Compound, Space group, System, Method, Remark, Result, experimental value
Ba2O6TiZr, "Pmm2, orthorhombic", -0.75% axial strain in the [001] direction, DFT (PBEsol), doubtful, hole conductivity effective mass (directional harmonic mean) 1.265 mₑ, -
GaInO7Zn4, "P63/mmc, hexagonal", -, HSE06@PBE, -, calculated electronic band gap 2.67 eV, "GaInO7Zn4 (amorphous): optical gap = 2.85 eV (298 K, nominal target composition, film Zn content differs, Tauc plot)"
Mg6Zn2PN, P4/mmm, on the lattice of Mg6Zn2BN, PET-OMat-S (machine-learned potential), -, modulus of rigidity (Hill average) 37.13 GPa; VRH-averaged elastic modulus E 97.24 GPa; c11 173.2 GPa; c12 42.08 GPa; c13 42.30 GPa; c33 165.6 GPa, -
MgO2Zn, "Pmn21, orthorhombic", -, DFT (PBE), -, calculated direct band gap 1.810 eV, "MgO2Zn (alloy, P63mc): band gap = 4.5 eV (film)"
ZrMoPt4Si6, Pm, -1.5% uniaxial strain along [001], DFT (PBEsol), -, "DOS within ~0.4 eV of E_F 0.282 states/eV per atom; strain energy 2.347 meV per atom; uniaxial stress (+ tensile, − compressive) -3.301 GPa", -
Cs2CuAsBr6, Fm-3m, -, DFT (PBEsol), doubtful: the gap is so narrow that the bands may be inverted, hole conductivity effective mass (directional harmonic mean) 0.345 mₑ, -
In3Ta2, "P4/m, tetragonal", -, PET-OMat-S (machine-learned potential), -, softest optical mode frequency at q = 0 (negative if unstable) 51.66 cm^-1, -
ZrSSe, -, "sheet, on the lattice of SnSSe", HSE06@PBE, doubtful, IP 6.46 eV, -
Co3Pd, "Pmmm, orthorhombic", -, MACE-MPA-0 (machine-learned potential), -, E_f 0.06 eV/atom, -
TiMoSi4, Amm2, -, DFT (PBEsol), -, DOS within ~0.2 eV of E_F 0.615 states/eV per atom, -
CuAl3, R-3m, -, DFT (PBEsol), -, atomic volume 14.8 Å3/atom, -
HZO, "P-4m2, tetragonal", under biaxial strain of -0.75% in the (001) plane, DFT (PBE), -, softest optical mode frequency at q = 0 (negative if unstable) 74.48 cm^-1; mean clamped-ion dielectric constant 5.247, -
Co2PdRuSi8, "Pmmm, orthorhombic", under 16 GPa, r2SCAN meta-GGA, -, DOS within ~0.4 eV of E_F 0.246 states/eV per atom, -
AgMgNiY2, "Cmmm, orthorhombic", "+4.5% (100) biaxial strain, out-of-plane dimension fixed", DFT (PBEsol), -, strain energy 37.34 meV per atom; avg. in-plane stress (+ = tension) 5.607 GPa, -
L11 AgPt, "R-3m, rhombohedral", -, DFT (PBE), -, DOS within ~0.2 eV of E_F 0.397 states/eV per atom; average electron speed at the Fermi level 8.467 10⁵ m/s, -
AgMo7, Im-3m, -, SCAN, -, atomic volume 15.7 Å3/atom, -
BiKO6Zr2, "Pmm2, orthorhombic", under 7.5 GPa, DFT (PBEsol), -, atomic volume 13.6 Å3/atom, -
LaLuNi2O6, "Imm2, orthorhombic", (110)-layered antiferromagnetic order, SCAN, doubtful: it includes the strain energy of another functional's geometry, total energy relative to the FM-initialised calculation 319.3 meV per Ni atom, -
Mg3ZnO4, Pm-3m, -, r2SCAN meta-GGA, -, atomic volume 9.4 Å3/atom, -
HgZnS2, P3m1, +3% biaxial strain in the (11-20) plane, Stillinger-Weber (force field), -, strain energy 13.74 meV per atom; avg. in-plane stress (+ = tension) 2.966 GPa, -
TaWS2Se2, P3m1, -, rVV10, "doubtful: the average over energy may be far from the value at the Fermi level itself, and can even change the other way", DOS within ~0.2 eV of E_F 0.462 states/eV per atom, -
Bi5SbSe9, -, sheet, DFT (PBE), -, electron affinity 5.07 eV, -
NaMg4LaSb4, P2/m, -, PBEsol+D3(BJ), doubtful: it includes the strain energy of another functional's geometry, E_f -0.59 eV/atom, -
TiSeS, P-3m1, +1.6% uniaxial strain along [11-20], DFT-LDA, -, calculated electronic band gap 0.00 eV, -